| crystal | symmetry | method | remark | result | experimental value |
|---|---|---|---|---|---|
| HgOTl₂ | R3m | DFT (r2SCAN) | - | calculated least direct gap 0.97 eV | - |
| Ba2HoTaO6 | I4/m | hybrid DFT (HSE06) | 4f levels left out | calculated least direct gap 5.05 eV | - |
| CdGaSbTe | R3m | hybrid DFT (HSE06) | - | calculated least direct gap 0.59 eV; calculated band gap with spin-orbit coupling 0.32 eV; density 5.61 g/cm³; energy above competing phases 45 meV/atom | - |
| monoclinic Nb₂O₆Sr | - | hybrid DFT (HSE06) | - | calculated least direct gap 4.53 eV | band gap 4.18 eV (powder, UV-vis diffuse reflectance absorption edge) |
| chalcopyrite As₂BeSn | I4̄2d | hybrid DFT (HSE06) | - | calculated least direct gap 1.54 eV | - |
| CdGeO₃ ilmenite | R3̄ | hybrid DFT (HSE06) | - | calculated least direct gap 3.52 eV | - |
| CoO₈Ta₂Zn₂ | C2/c | hybrid DFT (HSE06) | - | calculated least direct gap 4.42 eV; calculated band gap with spin-orbit coupling 4.28 eV; density 7.69 g/cm³; energy above competing phases 17 meV/atom | - |
| F₃HgNa | Pnma | hybrid DFT (HSE06) | - | calculated least direct gap 2.89 eV | - |
| ZrCuSiAs-type LaZnAsO | P4/nmm | hybrid DFT (HSE06) | - | calculated least direct gap 1.31 eV; calculated band gap with spin-orbit coupling 1.19 eV | band gap 1.5 eV (tetragonal ZrCuSiAs-type, quoted from earlier work) |
| GaN₂Sc | Pna2₁ | hybrid DFT (HSE06) | - | calculated least direct gap 4.53 eV; calculated band gap with spin-orbit coupling 4.52 eV | - |
| Zn2SiTe4 | I-42m | hybrid DFT (HSE06) | - | calculated least direct gap 2.45 eV; calculated band gap with spin-orbit coupling 1.89 eV; density 5.14 g/cm³; energy above competing phases 21 meV/atom | - |
| CrOScSe₂ | Pnma | hybrid DFT (HSE06) | - | calculated least direct gap 1.85 eV; calculated band gap with spin-orbit coupling 1.37 eV | - |
| BeAl2O4 | Pnma | hybrid DFT (HSE06) | - | calculated least direct gap 8.38 eV | band gap 9.0 eV (approximate value) |
| Ba₂F₁₀Mg₃ | C2/m | hybrid DFT (HSE06) | - | calculated least direct gap 9.50 eV | - |
| In₂SeTe₂ | Cc | hybrid DFT (HSE06) | - | calculated least direct gap 1.78 eV; density 5.27 g/cm³; energy above competing phases 11 meV/atom | - |
| La3GaO6 | Cmc21 | r²SCANh | - | calculated least direct gap 5.43 eV; calculated band gap with spin-orbit coupling 5.31 eV; density 6.15 g/cm³; energy above competing phases -6 meV/atom | - |